Simulation summary

Task: estimate the HSE06@PBE result for Al4P3As [Cm] (-2.4% axial strain in the [010] direction).
Answer: calculated bandgap energy 1.93 eV

Task: estimate the GFN1-xTB (tight binding) result for a nanosheet of Ti3SnSe8 (ε_biax = +1% in plane).
Answer: calculated bandgap energy 0.00 eV

Task: estimate the SCAN result for Ga5AlAs6 [Cm].
Answer: calculated bandgap energy 0.94 eV

Q: What does GGA-PBEsol give for ZrO2 [P42/nmc] (+0.5% uniaxial strain along [110])?
A: The calculated bandgap energy is 3.92 eV.
Measurements on unstrained ZrO2 (tetragonal, P42/nmc) find a band gap of 5.8 eV.

Q: What does PBE0@PBE give for yttrium tantalate [Pmn21]?
A: The calculated bandgap energy is 6.81 eV.
As measured, YTaO4 (phase not stated) has an optical gap of 5.0 eV (luminescence excitation spectrum).

Task: estimate the HSE result for Se [P3121] (+2% biaxial strain in the (0001) plane).
Answer: calculated bandgap energy 1.31 eV
Experimentally, unstrained Se (grey (trigonal), P3121) has a band gap of 1.8 eV.

Q: What does r²SCAN give for B2AsP [R3m]?
A: The calculated bandgap energy is 1.23 eV.

Q: What does HSE06@PBE give for In2Ga3AlP6 [Cm]?
A: The calculated bandgap energy is 1.83 eV.

Task: estimate the PBEsol+D3(BJ) result for InGa7Se8 [P3m1].
Answer: calculated bandgap energy 0.54 eV

Q: What does r²SCAN give for Mo3Ag [P2/m]?
A: The calculated bandgap energy is 0.00 eV.

Task: estimate the GGA-PBEsol result for CuInW2O8 [C2/c] (+1.2% biaxial strain in the (100) plane).
Answer: calculated bandgap energy 0.68 eV

Task: estimate the LDA result for In5Ga3Te8 [P3m1] (on the lattice of In5Ga3Se8) (remark: doubtful: the gap is so narrow that the bands may be crossed or inverted).
Answer: calculated bandgap energy 0.03 eV

Task: estimate the PBE+D3(BJ) result for antimony sulfoiodide [Pnma] (+0.75% axial strain in the [001] direction).
Answer: calculated bandgap energy 1.55 eV
When unstrained SbSI (paraelectric, Pnma) is measured, the optical gap is 1.95 eV (300 K, optical absorption edge).

Q: What does HSE give for Ba3SiSe [Pm-3m]?
A: The calculated bandgap energy is 0.00 eV.

Q: What does HSE06@PBE give for PbSnF4 [C2221] (started as C2221 (form 1))?
A: The calculated bandgap energy is 4.05 eV.
In the lab, PbSnF4 (fluorite, Fm-3m) shows a band gap of 3.5 eV (quenched to room temperature).

Q: What does r²SCAN give for WMoO6 [Amm2] (shear strain of +2.4% between the [100] and [010] directions)?
A: The calculated bandgap energy is 1.42 eV.

Q: What does rSCAN give for BiSb3Se4Te2 [R3m]?
A: The calculated bandgap energy is 0.34 eV.

Task: estimate the HSE06@PBE result for orthorhombic magnesium silicon nitride (+2% axial strain in the [100] direction).
Answer: calculated bandgap energy 5.23 eV
When unstrained MgSiN2 (wurtzite-type superstructure, orthorhombic, Pna21) is measured, the band gap is 5.6 eV (powder, X-ray absorption and emission spectroscopy).

Task: estimate the GGA-PBEsol result for aluminum arsenate [P3121].
Answer: calculated bandgap energy 3.94 eV

Task: estimate the HSE06@PBE result for α-Si3N4 [P31c] (+1% biaxial strain in the (0001) plane).
Answer: calculated bandgap energy 5.90 eV
In experiments on unstrained Si3N4 (P31c), the optical gap is 5.6 eV (powder, diffuse reflectance edge).

Task: estimate the GGA-PBE result for Mg2SnSiO6 [R3] (+2.25% (10-10) biaxial strain).
Answer: calculated bandgap energy 3.18 eV

Task: estimate the GGA-PBE result for Sr2RhO2S2 [Imm2] (+1.5% axial strain in the [001] direction).
Answer: calculated bandgap energy 0.00 eV

Task: estimate the GW (G0W0 from PBE) result for rutile ZnF2 [P42/mnm] (+2.4% biaxial strain in the (001) plane).
Answer: calculated bandgap energy 6.61 eV
Experimentally, unstrained ZnF2 (P42/mnm) has a band gap of 7.0 eV.

Q: What does HSE give for Cs2Ge2Cl3Br3 [P-4m2]?
A: The calculated bandgap energy is 1.58 eV.